Simulation summary

At the GGA-PBE level, CsAgF3 perovskite [I4/mcm] shows a V/N of 19 Å3/atom. Experiment gives it a volume of 17.94 Å³/atom (diffraction).
According to r²SCAN, BaSrNb2O6 (barium strontium niobium oxide) [Fm-3m, #225] has an isotropic Poisson ratio (VRH) of 0.287, an isotropic aggregate VP of 7.062 km/s, a polycrystalline transverse sound velocity of 3.862 km/s and a Debye temperature from elastic constants of 538.7 K.
At the GGA-PBEsol level, Ir2PtPdSi4 [Pm] shows a V/N of 14 Å3/atom.
At the PET-MAD-S 1.6 (machine-learned potential) level, CdZnSeTe [Pmm2, #25] shows a V/N of 29 Å3/atom.
At the PET-OMAD-S (machine-learned potential) level, Li3SbO4 [Pmn21] shows a K0 of 60 GPa.
At the GGA-PBEsol level, 4H-SiC (8 GPa) shows a unit cell dimension a of 3.045 Å, a c of 9.967 Å, a density ρ of 3.327 g/cm3, a mean distance to the closest neighbouring atom of 1.865 Å, a smallest first-neighbour distance of silicon of 1.863 Å and a longest Si bond length in the first coordination shell of 1.874 Å. In experiments on SiC (4H, P63mc) at ambient pressure, a = 3.073, c = 10.05 Å and the density is 3.21 g/cm³.
At the PBE+U level, SrTlVO4 (strontium thallium vanadium oxide) [P2_12_12_1, #19] shows a V/N of 17 Å3/atom. In the lab, it shows a volume of 15.83 Å³/atom (diffraction).
According to GGA-PBE, InAlAsSb [R3m, #160] has a V/N of 30 Å3/atom.
According to r2SCAN+D3(BJ), Zr4S5SeTe2 [P3m1] (at 2 GPa) has a unit cell dimension a of 3.632 Å, a c of 24.84 Å, a density ρ of 5.029 g/cm3, a mean distance to the closest neighbouring atom of 2.631 Å and an average of the 6 shortest interatomic distances from the Zr site of 2.669 Å.
According to PBE+D3(BJ), CdI2-type ZrSe2 (same cell size and shape as SnSe2) has a stiffness matrix element C33 of 39.58 GPa, a stiffness matrix element C44 of 13.56 GPa and an isotropic Poisson ratio (VRH) of 0.183.
According to r²SCAN, Ruddlesden–Popper KLaTiO4 has a me* of 0.88 m_e.
According to GGA-PBEsol, YGaN2 (yttrium gallium nitride) [R-3m, #166] has a density ρ of 6.564 g/cm3, a mean distance to the closest neighbouring atom of 2.249 Å, a unit cell dimension a of 3.277 Å, a c of 15.23 Å and an average of the 6 shortest interatomic distances from the Y site of 2.343 Å.